DFT results

crystal	symmetry	theory	remark	result	observed
copper pyroarsenate	Fdd2	r²SCAN+U	-	E_form -1.21 eV/atom	-
ordered Hf0.5Zr0.5Co2Si	P-1	DFT (r2SCAN)	-	density 8.64 g/cm³; E_compound − E_competing phases 91 meV atom⁻¹; cohesive energy Ec 5.59 eV/atom; DOS(EF) 0.43 per eV per atom	-
Mn2RhO6(110) surface	P42/mnm	DFT (r2SCAN)	-	surface formation energy 1.28 J m⁻²	-
FeWO3F3	R3	DFT (r2SCAN)	-	bulk modulus B 28 GPa	-
Zn2Ni2O5	C2/m	r²SCAN+U	-	cell volume per atom 10.0 Å^3/atom	-
SrCoO2F	P21/m	hybrid DFT (HSE06)	-	magnetization M 0.00 Bohr magnetons per atom	-
ordered Zr0.5Ti0.5S3	Pm	r²SCAN+rVV10	-	magnetization M 0.00 Bohr magnetons per atom	-
Mn4OsPd3	I4mm	DFT (r2SCAN)	-	density 10.53 g/cm³; E_compound − E_competing phases 222 meV atom⁻¹; cohesive energy Ec 4.38 eV/atom; DOS(EF) 0.56 per eV per atom	-
H6B8O15	Aem2	hybrid DFT (HSE06)	-	computed min. direct gap 9.62 eV	-
Ge3MoN4	Pmc21	DFT (r2SCAN)	-	cell volume per atom 12.7 Å^3/atom	-
WRe2Os2C2(10-11) surface	P63/mmc	DFT (r2SCAN)	-	work function Φ 5.20 eV	-
sodium beryllate(213) surface	I-42d	DFT (r2SCAN)	may be polar	surface formation energy 0.35 J m⁻²	-
Ga2RuO6	Pna21	DFT (r2SCAN)	-	cell volume per atom 11.3 Å^3/atom	-
strontium telluride	I-43m	r²SCAN+rVV10	-	magnetization M 0.00 Bohr magnetons per atom	-
LuMgFe8B2	P6/mmm	DFT (r2SCAN)	-	density 7.32 g/cm³; E_compound − E_competing phases 95 meV atom⁻¹; cohesive energy Ec 4.74 eV/atom; DOS(EF) 0.45 per eV per atom	-
LiInPo2	P-4m2	DFT (r2SCAN)	-	elastic shear modulus 9 GPa; E 25 GPa	-
La2PtSe4	P21/c	the learned potential PET-MAD, at its own relaxed structure and not DFT's	-	MLIP-relaxed volume 25.66 Å^3/atom; MLFF-predicted E_form after MLFF relaxation -1.761 eV/atom; MLIP energy above competing phases (MLIP-relaxed structures) 26 meV atom⁻¹	-
La2SiO4	P1	DFT (r2SCAN)	-	magnetization M 0.00 Bohr magnetons per atom	-
BaGeO2(SO4)	P21/m	DFT (r2SCAN)	-	density 4.54 g/cm³; E_compound − E_competing phases 134 meV atom⁻¹; cohesive energy Ec 4.99 eV/atom	-
pyrite-type osmium ditelluride	-	DFT (r2SCAN)	-	cell volume per atom 22.3 Å^3/atom	volume = 21.81 Å³/atom (diffraction)
CuMnTeO4F2	Pna21	r²SCAN+U	-	E_form -1.61 eV/atom	-
Cu2As	P63/mmc	r²SCAN+rVV10	-	density 7.33 g/cm³; cohesive energy Ec 3.77 eV/atom; DOS(EF) 0.325 per eV per atom	-
Ta2V6Ru16ZnGe7	Fm-3m	DFT (r2SCAN)	the magnetic order is undecided	maximum local moment m_max 1.05 μ_B; volume magnetization μ0M 0.00 T; absolute value of the spin polarization at EF 0.00 %; ferromagnetic stabilization energy relative to the lowest competing magnetic order -2 meV per magnetic atom	-
Mn2NbAl	Fm-3m	DFT-PBEsol	-	density 7.32 g/cm³; E_compound − E_competing phases 20 meV atom⁻¹; DOS(EF) 0.75 per eV per atom	-